First-principles data

[M06-SX] MgTe (space group Fm3̄m, no. 225): theoretical Eg (direct) = 3.322 eV [experiment: MgTe (F-43m): band gap = 3.6 eV]
[hybrid DFT (HSE06)] Al₃As₂Ga₂P₃ (space group R3m, no. 160), +1% equibiaxial strain in (0001): theoretical Eg (direct) = 2.132 eV
[DFT (LDA)] AlPS4 (space group I222) (remark: doubtful: it relaxed to a cell whose proportions differ from the given one's by over 8%): theoretical Eg (direct) = 2.004 eV
[HSE06+D3(BJ)] Ge4SF6 (space group R3), at 3 GPa: theoretical Eg (direct) = 4.040 eV
[DFT (LDA)] Cs₃RbTe₂ (space group P4̄m2, no. 115), -1.5% equibiaxial strain in (001): theoretical Eg (direct) = 1.744 eV
[DFT-PBEsol] BiCd₂O₆Sc (space group R3, no. 146): theoretical Eg (direct) = 1.091 eV
[hybrid DFT (HSE06)] Sc₂Te₃ (space group R3̄c, no. 167): theoretical Eg (direct) = 1.151 eV, directional harmonic mean hole mass ⟨1/mh*⟩⁻¹ = 0.196 m0
[r2SCAN0] Ag₄S₅Se₃Si₂Zn₂ (space group P1, no. 1): theoretical Eg (direct) = 3.634 eV
[hybrid DFT (HSE06)] Mg₄OP₂ (space group I4/mmm, no. 139): theoretical Eg (direct) = 2.601 eV
[revPBE0] Ag₂O₄SiZn (space group Pc, no. 7), +1.5% equibiaxial strain in (001): theoretical Eg (direct) = 3.040 eV
[DFT-PBEsol] LiVTe2 (space group P63/mmc), +2% biaxial strain in the (0001) plane, other dimensions held: theoretical Eg (direct) = 0.483 eV
[DFT (LDA)] BKO₄Ti (space group I4̄, no. 82): theoretical Eg (direct) = 4.139 eV